Calculated properties

GGA-PBE gives NaLiSe2 (space group No. 156) a volume per atom of 22.9 Å³ per atom.
SevenNet-0 (machine-learned potential) gives Ni2Cu2Al3In (space group No. 107) (remark: doubtful: it relaxed to a cell whose proportions differ from the given one's by over 8%) a volume per atom of 13.8 Å³ per atom.
PET-OMAD-S (machine-learned potential) predicts that HfZr3Ga2 (space group No. 42) has a volume per atom of 19.6 Å³ per atom.
GGA-PBEsol gives Mg2ZnCuO4 (space group Pm) a volume per atom of 12.2 Å³ per atom.
PET-OMat-S (machine-learned potential) gives chalcopyrite MgGeP2 a volume per atom of 22.6 Å³ per atom.
In experiments on SnO2 (P42/mnm), the volume is 11.92 Å³/atom (diffraction). GGA-PBEsol gives SnO2 (space group No. 180) a volume per atom of 22.7 Å³ per atom.
GGA-PBEsol gives Si3C (space group No. 115) a volume per atom of 14.6 Å³ per atom.
rigid-ion Morse (force field) predicts that BaCaTi2O6 (space group No. 123) has a volume per atom of 12.1 Å³ per atom.
GGA-PBEsol gives LiLaTi2O6 (space group P4/mmm) a volume per atom of 11.4 Å³ per atom.
PBE+D3 predicts that InGaSbP (space group No. 160) has a volume per atom of 27.5 Å³ per atom.
As measured, BiSI (Pnma) has a volume of 29.62 Å³/atom (diffraction). PET-OMat-S+D3(BJ) (machine-learned potential) gives BiSI (space group No. 62) (remark: doubtful: it relaxed to a cell whose proportions differ from the given one's by over 8%) a volume per atom of 29.8 Å³ per atom.
GGA-PBE predicts that Sn3Si (space group No. 160) has a volume per atom of 32.0 Å³ per atom.
r²SCAN predicts that Al3InN4 (space group No. 47) has a volume per atom of 9.5 Å³ per atom.
In the lab, In (I4/mmm) shows a volume of 26.14 Å³/atom (diffraction). PET-MAD-S 1.6 (machine-learned potential) gives In (space group No. 225) a volume per atom of 26.0 Å³ per atom.
GGA-PBEsol gives Sn2SiGeO8 (space group No. 44) a volume per atom of 10.4 Å³ per atom.
GGA-PBE gives Zr3N2 (space group No. 12) a volume per atom of 14.6 Å³ per atom.
MACE-MPA-0+D3(BJ) (machine-learned potential) predicts that Sr3SnHf2O9 (space group No. 65) has a volume per atom of 13.8 Å³ per atom.
SevenNet-l3i5+D3(BJ) (machine-learned potential) gives Sb2STe2 (space group No. 160) a volume per atom of 28.1 Å³ per atom.
PET-OMAD-S (machine-learned potential) gives SiGe (space group No. 53) a volume per atom of 21.3 Å³ per atom.
GGA-PBEsol gives Sc2CS (space group No. 156) a volume per atom of 19.4 Å³ per atom.
PET-OMat-S (machine-learned potential) gives MnCo3 (space group No. 166) a volume per atom of 11.4 Å³ per atom.
GGA-PBE gives Li2FCl (space group No. 156) a volume per atom of 15.5 Å³ per atom.
DFT-LDA predicts that Ge3Si2C (space group No. 44) has a volume per atom of 17.1 Å³ per atom.
GGA-PBE predicts that Ga3Al2Sb5 (space group No. 44) has a volume per atom of 30.1 Å³ per atom.